Computed values

baddeleyite-type NbON (P2_1/c) by DD-r2SCANH with spin-orbit coupling => calculated bandgap 2.72 eV; vs experiment: NbON (P21/c): optical gap = 2.1 eV (at an unstated temperature, on a film)
orthorhombic CaLaCu4 (Imm2) by r2SCAN => G-modulus 21 GPa, Young's modulus E 58 GPa
double perovskite Sr2CaWO6 (P2_1/c) by r2SCAN+rVV10 => density 5.99 g cm⁻³, decomposition energy ΔEd (compound minus competing phases) -42 meV/atom, atomization energy per atom 6.27 eV/atom
tetragonal ordered Sr0.5Ca0.5CuO2 (P4/mmm) by r2SCAN+U => E_form -2.02 eV/atom
rhombohedral SrBi2Te4 (R-3m) by r2SCAN+rVV10 => density 6.74 g cm⁻³, decomposition energy ΔEd (compound minus competing phases) 39 meV/atom, atomization energy per atom 3.17 eV/atom
MgZn2Se3 (Cc) by r2SCAN => density 4.54 g cm⁻³, decomposition energy ΔEd (compound minus competing phases) 13 meV/atom, atomization energy per atom 3.09 eV/atom
orthorhombic MgSn2O5 (Cmcm) by r2SCAN => r2SCAN-BTE κl ∥ a at 300 K 11.59 W/m·K, κ_lat,b (300 K, BTE, r2SCAN) 10.00 W/m·K, κph ∥ c (300 K, BTE, r2SCAN) 11.86 W/m·K, κ-weighted median phonon MFP (r2SCAN, BTE, 300 K) 97.6 nm, direction-averaged phonon thermal conductivity of the isotopically pure crystal at 300 K from the Boltzmann transport equation with r2SCAN 11.27 W/m·K, four-phonon (4ph) share of scattering among the phonons responsible for heat transport at 300 K from the Peierls–Boltzmann equation in r2SCAN 9.3 %
Ba2GaGeP (P21/m) by HSE06 => calculated minimum direct energy gap 0.68 eV, density 4.55 g cm⁻³, decomposition energy ΔEd (compound minus competing phases) 29 meV/atom
DyTh3Pd12 (P4/mmm) by r2SCAN, from the optical spectrum => conduction-electron plasma energy 3.43 eV
chalcopyrite CuAlTe2, temperature: 600, carriers: electrons, doping: 19 by phonons at Γ and the response to a field (r2SCAN+rVV10) => εs (AMSET input) 10.1, effective polar-mode energy Epo 36 meV
rock-salt InN by r2SCAN's bands fitted to HSE06's (with spin-orbit coupling) => HSE06+SOC band gap of the bands used 0.96 eV
Ti2Ni-type Mg2Pd by r2SCAN => E_form -0.53 eV/atom
orthorhombic Ti3Sn (Cmcm), wavelength: 633, thickness: 10 by PBEsol => b* value 2, metric chroma (C*) 2, solar absorptance of a flat surface 42 %, light transmittance τv of a layer of thickness 10 nm under daylight illumination 23 %, bandwidth of hyperbolic dispersion 0.00 eV, reflectance difference between polarizations at 633 nm 6 points
orthorhombic SrCu4Ag (Cmmm) by r2SCAN => E_form -0.07 eV/atom
tetragonal RbReO4 (I4_1/a) by r2SCAN+rVV10 => calculated minimum direct energy gap 4.68 eV
tetragonal TiAl2Si (I4/mmm) by r2SCAN => cell volume per atom 14.9 Å³ per atom
rhombohedral MgMnTi2O6 (R3) by r2SCAN+U, with HSE06's ε∞ => maximum zone-center phonon frequency with LO-TO splitting 791 1/cm, greatest of the three principal refractive indices 2.22
rhombohedral Sr3Nb2O8(01-15) surface (R-3m) by r2SCAN+rVV10 => surface formation energy 0.86 J/m2
triclinic NiGeO2 (P1) by r2SCAN+U, with HSE06's ε∞ => maximum zone-center phonon frequency with LO-TO splitting 797 1/cm
rhombohedral Li3Sn4Se8(10-14) surface (R-3m) by r2SCAN+rVV10 => surface formation energy 0.40 J/m2
zircon ThGeO4 by r2SCAN+rVV10 => bulk modulus B0 173 GPa; vs experiment: bulk modulus = 184 GPa (zircon, 300 K, high-pressure powder x-ray diffraction)
Hg2Zn2TeS3 (C2) by r2SCAN+rVV10 => G-modulus 21 GPa, Young's modulus E 57 GPa
cubic Gd3InN(211) surface (Pm-3m) by r2SCAN => surface formation energy 1.28 J/m2
tetragonal ScZrN2 (P4/mmm), spin-orbit: if heavy by linear response in r2SCAN => λe-ph 0.42